{"formula": "CaScSb", "sg": "I4/mmm, No. 139", "case": "(100) facet, 6.7 Å film", "xc": "vdW-DF-cx", "D(E) averaged from about 0.2 eV below to about 0.2 eV above EF [states/eV per atom]": 1.064}
{"formula": "Ru₂NiCu", "sg": "P4/mmm, No. 123", "case": "neutral Ru-on-Cu antisite defect, 36-atom cell", "xc": "r2SCAN+SOC", "D(E) averaged from about 0.4 eV below to about 0.4 eV above EF [states/eV per atom]": 1.193}
{"formula": "HfTa₄Si₃", "sg": "I4/mcm, No. 140", "case": "(101) facet, 9.0 Å film", "xc": "DFT (PBEsol)", "E_vac − EF [eV]": 4.20}
{"formula": "LaPd₆Sb", "sg": "P4/mmm, No. 123", "xc": "rSCAN", "D(E) averaged from about 0.4 eV below to about 0.4 eV above EF [states/eV per atom]": 0.358}
{"formula": "BaZrO₃", "sg": "I4/mcm, No. 140", "case": "Ca substitutional on Zr, 25% Ca", "lab value": "undoped BaZrO3 (Pm-3m): band gap = 4.97 eV (powder, 295 K, diffuse reflectance)", "xc": "HSE12s", "theoretical largest gap near EF [eV]": 4.087, "theoretical energy of the lowest unoccupied state relative to the highest occupied state [eV]": 0.000, "total spin magnetic moment of the cell [Bohr magnetons]": 2, "highest spin moment of any atom [Bohr magnetons]": 0.520}
{"formula": "Sn5Se5S", "sg": "C2/m", "case": "(100) surface, 6.1 Å film", "xc": "HSE06 hybrid DFT", "remark": "doubtful: it includes the strain energy of another functional's geometry", "surface energy γ [J/m²]": 0.53}
{"formula": "CuGa₂PSeS", "sg": "C222₁, No. 20", "xc": "DFT (PBEsol)", "bulk elastic modulus [GPa]": 81}
{"formula": "Ca2Ir3O8", "sg": "R-3m", "case": "Ag substituting for Ca, 1 in 4", "xc": "DFT-LDA", "D(E) averaged from about 0.4 eV below to about 0.4 eV above EF [states/eV per atom]": 0.629}
{"formula": "AlVO₄", "sg": "C2/m, No. 12", "case": "Sn substitutional on vanadium, 1 in 6", "xc": "r2SCAN meta-GGA", "remark": "doubtful", "ΔE_sub [eV]": 5.46}
{"formula": "Zn₃SSeTe", "sg": "Imm2, No. 44", "xc": "DFT (PBEsol)", "conduction-band effective mass [mₑ]": 0.11}
{"formula": "Zr5Te4", "sg": "I4/m", "case": "In substituting for Zr (12-fold site), 1 in 15", "xc": "DFT (PBEsol)", "D(E) averaged from about 0.4 eV below to about 0.4 eV above EF [states/eV per atom]": 0.560}
{"formula": "Sr₂Ca₃Zn₂", "sg": "C2/m, No. 12", "xc": "HSE06 hybrid DFT", "D(E) averaged from about 0.2 eV below to about 0.2 eV above EF [states/eV per atom]": 0.865}
{"formula": "AmOCl", "sg": "P4/nmm, No. 129", "xc": "HSE06 hybrid DFT", "net magnetization [μ_B/atom]": 2.00}
{"formula": "Nb3WS8", "sg": "Cm", "xc": "rVV10", "unit cell dimension a [Å]": 5.772, "lattice constant b [Å]": 3.331, "c [Å]": 24.51}
{"formula": "WCrCo2", "sg": "P4/mmm", "case": "Hf substituting for W, 1 in 8", "xc": "rev-vdW-DF2", "D(E) averaged from about 0.4 eV below to about 0.4 eV above EF [states/eV per atom]": 0.976}
{"formula": "Sr₃HfNb₂O₉", "sg": "P4/mmm, No. 123", "case": "neutral Nb-site vacancy, 30-atom cell", "xc": "rMS-RPBEl", "D(E) averaged from about 0.4 eV below to about 0.4 eV above EF [states/eV per atom]": 0.422}
{"formula": "TiMoCu", "sg": "P4/nmm, No. 129", "xc": "DFT (PBEsol)", "theoretical bandgap energy [eV]": 0.00}
{"formula": "MgCdTe₂", "sg": "R3m, No. 160", "case": "Bi substitutional on Mg (site 1 of 2), 1 in 8", "xc": "DFT (PBEsol)", "total spin magnetic moment of the cell [Bohr magnetons]": 0.926, "highest spin moment of any atom [Bohr magnetons]": 0.325}
{"formula": "ZrTi₅N", "sg": "Cm, No. 8", "xc": "DFT (PBEsol)", "D(E) averaged from about 0.4 eV below to about 0.4 eV above EF [states/eV per atom]": 1.035, "mixing enthalpy with respect to P3̄1m Zr₆N and P3̄1m Ti₆N [meV per atom]": 26.12}
{"formula": "Rh2O3(II)-type Ga₂O₃", "case": "(100) facet, 7.4 Å film", "xc": "HSE06 hybrid DFT", "surface energy γ [J/m²]": 1.16}
{"formula": "NbPdTe2", "sg": "P21/c", "xc": "rVV10", "lowest zone-centre optic mode frequency (negative when imaginary) [cm⁻¹]": 47.06}
{"formula": "Pb₂SnS₂Te", "sg": "P3̄m1, No. 164", "xc": "PET-MAD-S 1.6 (machine-learned potential)", "atomic volume [Å³ per atom]": 28.7}
{"formula": "BaMg₃", "sg": "P6₃/mmc, No. 194", "case": "(0001) facet, 8.0 Å film", "xc": "DFT-LDA", "E_vac − EF [eV]": 2.62}
{"formula": "K₂AuBr₅", "sg": "C2/m, No. 12", "xc": "HSE06 hybrid DFT", "volumetric mass density [g cm⁻³]": 3.867, "avg. NN distance rNN [Å]": 2.731, "unit cell dimension a [Å]": 9.853, "lattice constant b [Å]": 8.813, "c [Å]": 7.725, "angle β between the conventional lattice vectors a and c [deg]": 120.3}
{"formula": "Hf₃Ta₂Se₁₀", "sg": "C2/m, No. 12", "case": "2D slab, 2 layers", "xc": "rVV10", "D(E) averaged from about 0.2 eV below to about 0.2 eV above EF [states/eV per atom]": 0.371}
{"formula": "zinc-blende GaAs", "case": "Sb substitutional on Ga, 12.5% Sb", "xc": "LMBJ", "theoretical energy of the lowest unoccupied state relative to the highest occupied state [eV]": 0.000}
{"formula": "TaSnS3Se", "sg": "P3m1", "case": "neutral S vacancy (site 2 of 3), 24-atom cell", "xc": "OFR2", "remark": "doubtful", "D(E) averaged from about 0.4 eV below to about 0.4 eV above EF [states/eV per atom]": 0.307}
{"formula": "CsFe₂P₂", "sg": "I4/mmm, No. 139", "xc": "HSE06 hybrid DFT", "theoretical bandgap energy [eV]": 0.00}
{"formula": "TaW₂", "sg": "C2/m, No. 12", "xc": "PET-OMat-S (machine-learned potential)", "E_form [eV atom⁻¹]": -0.09}
{"formula": "V₄Ru₈Ga₃Si", "sg": "Pmmm, No. 47", "xc": "MACE-MPA-0 (machine-learned potential)", "shear modulus (VRH average) [GPa]": 120.2, "modulus of elasticity (Hill average) [GPa]": 311.5, "ω_max(Γ) of the simulation cell [cm⁻¹]": 297.5, "mixing enthalpy with respect to P42/mmc VRu₂Ga and P42/mmc VRu₂Si [meV per atom]": -0.071, "Hill-averaged Poisson ratio": 0.296, "aggregate compressional wave velocity VP [km/s]": 6.579}
{"formula": "UPtGa", "sg": "P6̄2m, No. 189", "lab value": "saturation moment per atom = 0.4 μB (Fe2P type, polycrystal, 4.2 K, spontaneous moment)", "xc": "r2SCAN meta-GGA", "net magnetization [μ_B/atom]": 0.80}
{"formula": "BaCaCdPAs", "sg": "Cmc2₁, No. 36", "xc": "DFT (PBEsol)", "atomic volume [Å³ per atom]": 26.7}